DFT results

optB86b-vdW gives YTiNb<sub>2</sub>Ge<sub>2</sub> (space group P4mm, no. 99) a computed bandgap of 0.00 eV. r²SCAN predicts that PtTeSe (space group P2/m, no. 10) has a computed bandgap of 0.00 eV. TASK gives La<sub>2</sub>SeF<sub>2</sub>Cl<sub>2</sub> (space group R-3m, no. 166) (uniaxially strained by +2.4% along [1-100], zero transverse strain) a computed bandgap of 3.86 eV. HSE06+D3 predicts that CaPS3 (space group R-3) has a computed bandgap of 3.90 eV. HSE predicts that FrCs2I3F6 (space group C2/m) has a computed bandgap of 4.02 eV. Experimentally, unstrained Bi2Te2S (R-3m) has a band gap of 0.22 eV (polycrystal, from the Seebeck coefficient against temperature). GW (G₀W₀@HSE06) predicts that tetradymite Bi<sub>2</sub>Te<sub>2</sub>S (sheared by +2.25% between the [1-100] and [0001] axes) has a computed bandgap of 0.76 eV. r²SCAN predicts that AlRuPdIn (space group F-43m, no. 216) has a computed bandgap of 0.00 eV. rSCAN gives InAl<sub>2</sub>NP<sub>2</sub> (space group P3m1, no. 156) (under 8 GPa) a computed bandgap of 0.59 eV. HSE gives Cu5Si (space group R32) a computed bandgap of 0.00 eV. Experiment gives BeO (wurtzite, P63mc) a band gap of 10.5 eV (approximate value). TASK predicts that beta-beryllium oxide has a computed bandgap of 9.60 eV. HSEsol+SOC gives Zr<sub>3</sub>W (space group Immm, no. 71) a computed bandgap of 0.00 eV. HSE predicts that calcium tungstate (space group I4<sub>1</sub>/a, no. 88) (uniaxially strained by -1% along [001]) has a computed bandgap of 5.82 eV. As measured, ScNbO4 (P2/c) has an optical gap of 4.8 eV (from a fit with excitons, not a Tauc plot, at room temperature, by diffuse reflectance, on a powder). DD-RSH-CAM predicts that scandium niobate (space group C2/m, no. 12) has a computed bandgap of 6.31 eV. HSE predicts that MoNiSi<sub>2</sub> (space group Cm, no. 8) has a computed bandgap of 0.00 eV. HSE gives AcCuSeO<sub>6</sub> (space group P312, no. 149) (lattice fixed to that of AcCuTeO<sub>6</sub>) (remark: doubtful: two programs disagree under PBEsol) a computed bandgap of 2.29 eV. r2SCAN+D3(BJ) predicts that CdMgSSe (space group Pm, no. 6) has a computed bandgap of 2.14 eV. r2SCAN+rVV10 predicts that MgCd<sub>5</sub>Te<sub>6</sub> (space group Pm, no. 6) has a computed bandgap of 1.38 eV. DD-r2SCANH gives KCa<sub>2</sub>InI<sub>6</sub> (space group R3, no. 146) a computed bandgap of 4.94 eV. HSE12s gives Ta2VCo3 (space group R-3m) a computed bandgap of 0.00 eV. HSE gives Au<sub>4</sub>Ca<sub>4</sub>Bi<sub>3</sub>Sb (space group P-43m, no. 215) a computed bandgap of 0.00 eV. HSE06+D3(BJ) predicts that ordered PtSe<sub>1.5</sub>Te<sub>0.5</sub> (space group P3m1, no. 156) (uniaxially strained by +2% along [1-100]) has a computed bandgap of 0.00 eV. LDA predicts that Hg2Al (space group P21/m) has a computed bandgap of 0.00 eV. LDA predicts that SnWSe2Te2 (space group P3m1) has a computed bandgap of 0.00 eV. HSE predicts that CN (space group Pnnm, no. 58) (uniaxially strained by -1% along [010]) has a computed bandgap of 5.37 eV. DD-RSH-CAM gives Mg<sub>4</sub>TaNbN<sub>6</sub> (space group Cm, no. 8) (under 10 GPa) a computed bandgap of 3.26 eV. HSEsol gives AlB<sub>2</sub>N<sub>3</sub> (space group Imm2, no. 44) (uniaxially strained by -1.5% along [010], zero transverse strain) a computed bandgap of 4.37 eV. r2SCAN0 gives strontium metavanadate (space group C2/m, no. 12) a computed bandgap of 4.99 eV. DD-r2SCANH gives Ag<sub>2</sub>ZnSiO<sub>4</sub> (space group I-42m, no. 121) a computed bandgap of 2.99 eV. vdW-DF-cx predicts that TaV<sub>2</sub>N<sub>3</sub> (space group P6<sub>3</sub>mc, no. 186) has a computed bandgap of 0.00 eV. rev-vdW-DF2 predicts that RbKLiRhH<sub>6</sub> (space group P3m1, no. 156) has a computed bandgap of 3.05 eV. r²SCAN predicts that Ti<sub>4</sub>O (space group Pm-3m, no. 221) (lattice fixed to that of Zr<sub>4</sub>O) has a computed bandgap of 0.00 eV. HSE gives LaGd<sub>3</sub>Y<sub>4</sub>Bi<sub>4</sub> (space group C2/m, no. 12) a computed bandgap of 0.00 eV.